Computed values

- LaRhGa (Pnma): DFT-PBE formation energy per atom -0.82 eV/atom
- Ba2Au (R-3m): DFT-r2SCAN formation energy per atom -0.55 eV/atom
- Cd(NH2)I (Pmm2): optB86b-vdW theoretical monolayer Eg,dir − Eg 0.10 eV, IP of the freestanding monolayer 4.51 eV, work function difference ΔΦ between the two faces of a free-standing layer 2.39 eV, theoretical band gap increase from bulk to freestanding monolayer -0.38 eV, net magnetic moment per unit area of a freestanding monolayer 0 μB per nm²
- trirutile MnSb2O6: DFT-r2SCAN formation energy per atom -1.68 eV/atom
- BaIn2SiS6 (P1): r2SCAN+rVV10 formation energy per atom -1.17 eV/atom
- Nb6O12I7 (C2/m): r2SCAN+rVV10 formation energy per atom -2.11 eV/atom
- Ra3As2S8 (C2/c): DFT-r2SCAN theoretical smallest valence-to-conduction band separation at the same k-point 1.97 eV
- Fe2BeB2 (P4/mbm): DFT-r2SCAN largest local moment 1.65 μB, saturation magnetization 0.00 T, absolute DOS spin polarization at EF 0.0 %, energy of the lowest non-ferromagnetic order relative to the ferromagnetic state -50.3 meV per magnetic atom
- CsRbNb2O6 (P-1): DFT-r2SCAN theoretical smallest valence-to-conduction band separation at the same k-point 3.98 eV
- Y2CuGaTe4 (R3m): r2SCAN+rVV10 density ρ 5.84 g/cm³, energy relative to the most stable decomposition products 107 meV atom⁻¹, cohesive energy 4.29 eV/atom
- Li2MgRuSi (R3m): r2SCAN+rVV10 theoretical band-gap energy 0.00 eV
- Ti3Fe3C (P4/mmm): DFT-r2SCAN mean atomic volume 12.5 A^3/atom
- MnFePt2 (Pmmm), transition: Néel: PBE force theorem Curie-Weiss temperature ΘCW from force-theorem exchange parameters -600 K
- Cs10Cu2Te2Se5 (Cm): DFT-PBE density ρ 3.55 g/cm³, cohesive energy 2.62 eV/atom
- Cu2MgTe2 (P-3m1): DFT-r2SCAN density ρ 6.19 g/cm³, energy relative to the most stable decomposition products 113 meV atom⁻¹, cohesive energy 3.16 eV/atom
- Fr2KYCl6 (Fm-3m): r2SCAN0 net spin moment 0.00 μ_B/atom
- Th3P4-type Ti3N4 (I-43d): DFT-r2SCAN net spin moment 0.00 μ_B/atom
- K3Fe2Cl9 (Cm): r2SCAN+U formation energy per atom -1.55 eV/atom
- EuNi2Pt3H3 (P6mm): DFT-r2SCAN mean atomic volume 12.2 A^3/atom
- AlBN2 (Pna2_1): DFT-HSE06 theoretical band-gap energy 6.31 eV
- In2TiBr6 (R-3): DFT-HSE06 theoretical band-gap energy 1.64 eV
- cubic perovskite TlMnCl3: HSE06+D3 mean atomic volume 25.7 A^3/atom
- Hg2ScAlF6 (Fm-3m): DFT-r2SCAN mean atomic volume 13.4 A^3/atom
- ScNi2Sn (P6_3/mmc): DFT-r2SCAN density ρ 7.40 g/cm³, energy relative to the most stable decomposition products 14 meV atom⁻¹, cohesive energy 4.67 eV/atom, total DOS at the Fermi energy 0.57 per eV per atom
- LaCuMgSe3 (Cmcm): HSEsol mean atomic volume 21.2 A^3/atom
- LaGa2(BO3)3 (P321): DFT-HSE06 theoretical smallest valence-to-conduction band separation at the same k-point 6.42 eV
- Sr2TiReO6 (Fm-3m): r2SCAN+U saturation magnetization 0.00 T, absolute DOS spin polarization at EF 0.0 %
- RbLuHf2O6 (Pmc2_1): r2SCAN+rVV10 formation energy per atom -3.52 eV/atom
- NaYS2 (R-3m), pH: 7: a Pourbaix diagram (r2SCAN, with tabulated energies of ions and oxides) thermodynamic driving force for aqueous decomposition at pH 7 and a potential of 0 V 0.39 eV/atom, proportion of atoms other than O and H forming aqueous or gaseous species at 0 V and pH 7 100 %, PBR based on oxygen-containing solid products (pH 7, 0 V) 0.0
- BaMgAsH (P6_3mc): DFT-PBE mean atomic volume 23.5 A^3/atom
- MgMoO3(SeO3) (P213): r2SCAN+U formation energy per atom -1.87 eV/atom
- FeCrO3 (Pnma): r2SCAN+rVV10 net spin moment 0.00 μ_B/atom